Computed values

Formula  Symmetry  observed  Method  Remark  Result
tetragonal Ra4OF6  P42/nmc, #137  -  DFT-r2SCAN  -  calculated least direct gap 3.16 eV
fluoborite (Mg3(BO3)F3)  -  -  DFT-r2SCAN  -  calculated least direct gap 6.44 eV
beta′-As2Te3  -  As2Te3 (monoclinic, C2/m): band gap 1.0 eV (0 K)  DFT-HSE06  -  calculated least direct gap 0.66 eV
orthorhombic BiInO3  Pna21, #33  -  r2SCANh  -  calculated least direct gap 4.33 eV; calculated band gap with spin-orbit coupling 3.78 eV; density 8.79 g/cm³
Sr3MgTa2O9  P-3m1  -  DFT-HSE06  -  calculated least direct gap 5.13 eV
SrAl2O4  P21  optical gap 6.5 eV (onset of fundamental absorption in VUV spectra)  r2SCAN0  -  calculated least direct gap 7.21 eV; density 3.61 g/cm³; energy above competing phases -6 meV/atom
Ca4Al6O13  I-43m  -  DFT-HSE06  -  calculated least direct gap 5.58 eV
triclinic As2OS2  P-1, #2  -  r2SCAN+D4  -  calculated least direct gap 1.59 eV
triclinic ZnIn3AsSe4  P1, #1  -  DFT-HSE06  -  calculated least direct gap 1.67 eV; density 5.22 g/cm³; energy above competing phases 5 meV/atom
tetragonal Ba2Fe2As4O11  I4/mcm, #140  -  r2SCAN+U  -  calculated least direct gap 2.93 eV
tetragonal Li2ZnGeS4  I-4, #82  Li2ZnGeS4 (α, orthorhombic): band gap 4.07 eV, density 2.922 g/cm³ (X-ray density); Li2ZnGeS4 (β, monoclinic, Pc): band gap 3.49 eV  DFT-HSE06  -  calculated least direct gap 4.00 eV; calculated band gap with spin-orbit coupling 3.91 eV; density 2.90 g/cm³; energy above competing phases -24 meV/atom
cubic GaN  -  band gap 3.3 eV (zincblende, 0 K, direct), density 6.095 g/cm³ (zincblende)  DFT-HSE06  -  calculated least direct gap 3.00 eV; density 6.11 g/cm³; energy above competing phases 10 meV/atom
MnIn2F6  Imma  -  r2SCANh  -  calculated least direct gap 2.99 eV; density 3.96 g/cm³; energy above competing phases 40 meV/atom
rhombohedral Rh2(SO4)3  R-3, #148  density 3.94 g/cm³  DFT-HSE06  -  calculated least direct gap 3.67 eV; density 3.87 g/cm³; energy above competing phases -125 meV/atom
triclinic CuZn3InS5  P1, #1  -  DFT-HSE06  -  calculated least direct gap 2.18 eV
Rb4Hf5O12  P-3m1  -  DFT-HSE06  -  calculated least direct gap 5.22 eV
Si2BAs  R3m  -  DFT-r2SCAN  -  calculated least direct gap 0.94 eV
triclinic Sr2Ga2TaSbO10  P-1, #2  -  DFT-HSE06  -  calculated least direct gap 4.87 eV
NaCuHfSe3  Pnma  NaCuHfSe3 (P21/m): band gap 1.3 eV (powder, diffuse reflectance)  DFT-HSE06  -  calculated least direct gap 1.13 eV
orthorhombic Nd4OS4Cl2  Cmc21, #36  -  DFT-HSE06  4f levels left out  calculated least direct gap 3.79 eV; calculated band gap with spin-orbit coupling 3.77 eV
SrHF3  Pnma  -  DFT-HSE06  -  calculated least direct gap 9.75 eV
scheelite HfGeO4  -  -  DFT-HSE06  -  calculated least direct gap 6.36 eV
tetragonal CuGa2AsTe2  I-4m2, #119  -  DFT-HSE06  -  calculated least direct gap 0.86 eV; density 5.68 g/cm³; energy above competing phases 18 meV/atom
trigonal LiGeSbSe3  P3m1, #156  -  DFT-HSE06  -  calculated least direct gap 0.97 eV
rhombohedral AlSiS  R-3m, #166  -  DFT-HSE06  -  calculated least direct gap 2.17 eV
pirquitasite (Ag2ZnSnS4)  I-4, #82  density 4.822 g/cm³ (pirquitasite, calculated from X-ray cell, X-ray diffraction)  DFT-HSE06  -  calculated least direct gap 1.69 eV; calculated band gap with spin-orbit coupling 1.68 eV; density 4.71 g/cm³; energy above competing phases -18 meV/atom
monoclinic Ba3Si4P6  P21/m, #11  -  DFT-HSE06  -  calculated least direct gap 1.06 eV
monoclinic Ba4Ga2O7  P21/c, #14  -  DFT-HSE06  -  calculated least direct gap 5.07 eV; calculated band gap with spin-orbit coupling 5.04 eV
CaF2-type UN2  -  -  DFT-HSE06  -  calculated least direct gap 1.76 eV
orthorhombic SrYGa3O7  Cmm2, #35  -  DFT-HSE06  -  calculated least direct gap 5.00 eV
1T-SnSe2  P-3m1  smallest direct gap 1.62 eV (CdI2 type, single crystal, 300 K, forbidden direct transitions, optical absorption edge), density 6.01 g/cm³ (trigonal)  HSE06+D3  -  calculated least direct gap 1.84 eV; density 6.21 g/cm³; energy above competing phases -63 meV/atom
tetragonal BaCu2O2  I41/amd, #141  -  DFT-HSE06  -  calculated least direct gap 2.60 eV; calculated band gap with spin-orbit coupling 2.57 eV